Calculated properties

We ran MACE-MPA-0 (machine-learned potential) on LaIr2Ge (space group I41/amd) and found that its elastic constant C44 is 35.74 GPa and its Poisson's ratio (Hill average) is 0.361. When rhombohedral SiSbTe3 (space group R-3) is calculated with HSE06+D3, the calculated band gap is 1.0 eV. In experiments on it, the band gap is 0.6 eV (powder, optical absorption edge). We ran PBEsol on a Pt_Ni center (next to 6 Fe, 4 Mn and 4 Ni) in tetragonal MnFe3Ni2 (space group P4mm) (25% Pt substitution) and found that its density of states within about 0.4 eV of the Fermi level is 1.157 states/eV per atom, its spin polarisation near the Fermi level is -33.85 %, its net spin moment of the cell is 24.98 μB and its largest spin moment on one atom is 3.147 μB. When orthorhombic Pb2CdSe3 (space group Immm) is calculated with HSE06, the volume is 27 Å³/atom. We ran HSE06 on a (110) slab of Fr2Se (film thickness ~15 Å) and found that its ionization energy is 3.5 eV. We ran r2SCAN on chalcopyrite CdSiAs2 and found that its lattice constant a is 5.920 Å and its lattice constant c is 10.94 Å. Measurements on it find a = 5.88, c = 10.88 Å. We ran BEEF-vdW on Ni2Cu3Al3 (space group P-62m) and found that its density of states within about 0.4 eV of the Fermi level is 0.305 states/eV per atom. When the (100) surface of NiAg2Zn5 (space group I4/mmm) (6.0 Å film) is calculated with GAM (remark: doubtful: it includes the strain energy of another functional's geometry), the surface energy is 1.1 J/m2. We ran r2SCAN0 on trigonal Ba8CaSe3Te6 (space group P31m) and found that its calculated band gap is 3.2 eV. We ran HSE06 on rhombohedral ScHf2Rh4Zn(10-10) surface (space group R-3m) (t_film = 5.2 Å) and found that its calculated band gap is 0.0 eV. We ran r2SCAN+SOC on a Nb_Hf center in hexagonal HfRh3Ge2 (space group P63/mmc) (1 out of 6) and found that its density of states within about 0.4 eV of the Fermi level is 0.330 states/eV per atom. We ran HSE06 on monoclinic ZrAlNb2C3 (space group Cm) and found that its calculated band gap is 0.0 eV.